DFT results

[HSEsol] triclinic Sn₃CuAu(100) surface (P1̄), thickness t = 7.7 Å (remark: doubtful: it includes the strain energy of another functional's geometry): surface energy γ = 0.61 J/m2
[r2SCAN+D3(BJ)-ATM] trigonal NaGeP (P3m1), neutral Ge antisite on the P site (Ge_P), 72-atom supercell: total spin magnetic moment of the cell = 1 μ_B, largest on-site spin moment = 0.127 μ_B
[r2SCAN] monoclinic GaAl₃In₃P₂As₅ (Cm): aggregate compressional wave velocity V_P = 5.194 km s⁻¹, shear sound speed (polycrystalline) = 2.942 km s⁻¹, θ_D^el = 336.1 K
[HSE06] monoclinic SnCd₂Cs₂Te₄ (C2/m): a-axis length = 17.41 Å, b-axis length = 4.712 Å, lattice constant c = 9.019 Å, ρ = 5.296 g/cm^3, average nearest-neighbor distance = 3.104 Å, cell angle beta (conventional cell) = 108.4 degrees
[PBEsol] MgZnSe2 (Cm): ε(0) = 8.7
[r2SCAN] CsLaS2 (R-3m), As substituting for S, 1 in 14: total spin magnetic moment of the cell = 0.999 μ_B, largest on-site spin moment = 0.337 μ_B
[AM05] orthorhombic ordered Na₀.₅Li₀.₅BC (Pmm2): Hill-averaged shear modulus G_H = 107.1 GPa, E_Hill = 257.9 GPa, Hill-averaged Poisson ratio = 0.204, aggregate compressional wave velocity V_P = 10.95 km s⁻¹, shear sound speed (polycrystalline) = 6.679 km s⁻¹, θ_D^el = 1067 K
[HSE06] hexagonal Ga₂Zn₃Sr (P6/mmm), neutral Zn antisite on the Ga site (Zn_Ga), 36 atoms per supercell, pure elements as reference (remark: doubtful: it includes the strain energy of another functional's geometry): ΔE_f = -0.09 eV
[HSE06] VNi2Zn (P4/mmm), Hg substituting for Zn, 1 in 8 (remark: doubtful: it includes the strain energy of another functional's geometry): substitution energy E_sub = 1.29 eV
[LDA] tetragonal SnNi₂Pu₂(100) surface (P4/mbm), thickness t = 3.5 Å (remark: not the ground state): density of electronic states g(E) within roughly 0.2 eV on either side of the Fermi level = 4.587 states/eV per atom, spin polarisation of the electronic states near the Fermi level = 89.47 %, largest on-site spin moment = 4.797 μ_B
[r2SCAN] tetragonal RhFeSrP₂ (I4̄m2): stiffness matrix element C33 = 111.6 GPa, stiffness matrix element C44 = 33.73 GPa, Hill-averaged Poisson ratio = 0.268, aggregate compressional wave velocity V_P = 5.399 km s⁻¹, shear sound speed (polycrystalline) = 3.039 km s⁻¹, θ_D^el = 387.4 K
[mTASK] tetragonal Mo₅W₄Nb (P4/mmm): density of electronic states g(E) within roughly 0.2 eV on either side of the Fermi level = 0.512 states/eV per atom
[LDA] monoclinic lanthanum diselenide (LaSe₂) (P2₁/c), (001) surface, thickness t = 4.2 Å: computed band gap = 1.98 eV; vs observed: LaSe2 (P21/c): band gap 1.06 eV (film, optical transmission)
[HSE06] D022 vanadium trialuminide (I4/mmm), Zr replacing Al (Zr_Al) (site 1 of 2), 1 out of 27: substitution energy E_sub = 0.73 eV
[HSE12s] trigonal ordered Hf₀.₅Ti₁.₅SiC₃ (P3m1), neutral C vacancy (V_C) (site 4 of 6), 48-atom supercell (remark: doubtful: the moment doesn't fit the electron count, so bands are partly filled on this k-mesh): computed widest band gap in the vicinity of the Fermi level = 0.539 eV, computed highest occupied to lowest unoccupied eigenvalue gap = 0.000 eV, total spin magnetic moment of the cell = 1.5 μ_B, largest on-site spin moment = 0.240 μ_B
[PBEsol] tetragonal La₈Ge₅Bi (I4̄), Ga replacing Ge (Ga_Ge) (site 1 of 2), 1 out of 10: substitution energy E_sub = 0.94 eV
[r2SCAN] hexagonal bismuth (Bi) (P6₃/mmc), (101̄1) surface, thickness t = 7.7 Å: E_vac − E_F = 4.38 eV; vs observed: Bi (R-3m): work function 4.25 eV (photoelectric)
[HSE06] trigonal RbGeVCl₆(112̄0) surface (P312), thickness t = 13.0 Å: EA = 4.69 eV
[rVV10] rhombohedral Sn₂HfS₃Se₃ (R3), neutral interstitial O (Oᵢ), 36-atom supercell: computed widest band gap in the vicinity of the Fermi level = 0.334 eV, computed highest occupied to lowest unoccupied eigenvalue gap = 0.334 eV
[r2SCAN+rVV10+SOC] InSb2Se3 (P-3m1), As substituting for Sb (3-fold site), 1 in 12 (remark: doubtful: it includes the strain energy of another functional's geometry): substitution energy E_sub = -0.10 eV
[HSE06] tetragonal Ga₅MoSc₂ (I4mm), Zr replacing Sc (Zr_Sc), 1 out of 8: density of electronic states g(E) within roughly 0.4 eV on either side of the Fermi level = 0.337 states/eV per atom
[HSE06] tetragonal Ga₄CuAg(101) surface (P4/mmm), thickness t = 10.2 Å: computed band gap = 0.00 eV
[rVV10] monoclinic ordered VSnS₁.₅Se₂.₅ (Cm), nanosheet, 1L nanosheet: cleaving energy = 0.42 J/m2
[HSE06] BaAg4Zn (P-6m2): computed band gap = 0.00 eV
[r2SCAN+SOC] Y2ZrRh3 (P-3m1), (10-10) surface, 8.2 Å film (remark: doubtful: it includes the strain energy of another functional's geometry): surface energy γ = 1.40 J/m2
[PBEsol] tetragonal germanium diselenide (GeSe₂) (I4̄2d), Ag replacing Ge (Ag_Ge), 1 out of 10 (remark: doubtful: it relaxed to a cell whose proportions differ from the given one's by over 8%): computed widest band gap in the vicinity of the Fermi level = 0.705 eV, computed highest occupied to lowest unoccupied eigenvalue gap = 0.000 eV; vs observed: undoped GeSe2 (amorphous, glass): optical gap 2.24 eV (approximate)
[PET-OMat-S (machine-learned potential)] hexagonal Ni₃Sc₂Si(101̄0) surface (P6₃/mmc), thickness t = 8.6 Å: surface energy γ = 1.67 J/m2
[BEEF-vdW] orthorhombic Ru₂Si (Pnma): density of electronic states g(E) within roughly 0.4 eV on either side of the Fermi level = 0.843 states/eV per atom
[HSE12s] tetragonal HfYSb (P4/nmm): computed band gap = 0.00 eV
[r2SCAN] orthorhombic Al₁₂W₂NbTi (Pmmm): a-axis length = 3.803 Å, b-axis length = 7.623 Å, lattice constant c = 8.396 Å
[HSE06] triclinic Ni₇PdFe₄ (P1̄), neutral Ni vacancy (V_Ni) (site 1 of 4), 24 atoms per supercell, pure elements as reference (remark: doubtful: it includes the strain energy of another functional's geometry): ΔE_f = 1.62 eV
[WC] tetragonal Al₂SrTe₄ (P4/nbm), Pb replacing Al (Pb_Al) (site 2 of 2), 1 out of 8 (remark: doubtful: it includes the strain energy of another functional's geometry): substitution energy E_sub = 1.39 eV